Calculations on Ni with PBEsol yield a net magnetic moment μ of 0.63 μ_B/atom. Experiment gives it a saturation moment per atom of 0.6 μB (bulk value).
With r²SCANh, we obtain for tetragonal GeSi5 [#119] (biaxial ε∥ = -1.5%, (110) plane) a calculated VBM–CBM gap of 1.01 eV.
With PET-MAD-S 1.6 (machine-learned potential), we obtain for monoclinic AuHgPbAs2 [#8] (remark: without LO-TO splitting) a top zone-centre optical mode of 248 cm-1.
Calculations on BN [P-6m2] (+1.5% biaxial strain in the (0001) plane) with HSE06@PBE yield a calculated VBM–CBM gap of 5.56 eV. In experiments on unstrained BN (P-6m2), the optical gap is 6.04 eV (deep-UV cryogenic micro-photoluminescence of the exciton).